PBE0 gives orthorhombic Ga3Al2P3Sb2 (space group No. 44) (-3% biaxial strain in the (001) plane) a calculated bandgap energy of 1.3 eV.

HSE predicts that monoclinic RaBaSrSe3 (space group No. 12) has a calculated bandgap energy of 2.9 eV.

r²SCAN predicts that ScVO4 (space group Cmcm) has a calculated bandgap energy of 3.4 eV. When ScVO4 (I41/amd) is measured, the optical gap is 3.49 eV (77 K, lowest band of the luminescence excitation spectrum).

r²SCAN predicts that hexagonal VGe2 (space group No. 180) has a calculated bandgap energy of 0.0 eV.

GGA-PBEsol gives monoclinic Cu2HgGeS2Te2 (space group No. 5) (+1% biaxial strain in the (010) plane) a calculated bandgap energy of 0.0 eV.

HISS gives monoclinic Al7GaC2O8 (space group No. 8) a calculated bandgap energy of 5.7 eV.

HISS gives tetragonal CuIn2AsSe2 (space group No. 119) a calculated bandgap energy of 1.0 eV.

SCAN+rVV10 predicts that tetragonal Sb4AlP4As (space group No. 119) (on the lattice of In4AlP4As) has a calculated bandgap energy of 0.0 eV.